crystal  space group  system  observed  functional  result
MoW4S10  Cm, monoclinic  -  -  PBE+D3(BJ)  volume per atom 17.4 Å^3/atom
GaAlScN3  C2/c, monoclinic  (010) slab, 9.3 Å film  -  r²SCAN  CBM depth below vacuum 2.57 eV
Re2VAl  F-43m, cubic  -  -  PET-OMAD-S (machine-learned potential)  E_form -0.11 eV per atom
Sn3Hf3N8  R-3m, rhombohedral  neutral Sn monovacancy (6-fold site), 28-atom cell, from the pure elements  -  GGA-PBEsol  ΔE_f 7.04 eV
Pd2Co3  I4/mmm, tetragonal  -  -  MACE-MPA-0 (machine-learned potential)  bulk elastic modulus 173 GPa
CdI2-type CoO2  -  2D slab, 3 layers  -  rev-vdW-DF2  cleavage energy E_cl 0.38 J/m²
Al2GaInSb2As2  Pm, monoclinic  -  -  PET-OMat-S (machine-learned potential)  E_form -0.22 eV per atom
HfGeO4  Cmmm, orthorhombic  -  HfGeO4 (I41/a): volume 10.34 Å³/atom (diffraction)  DFT-LDA  volume per atom 10.7 Å^3/atom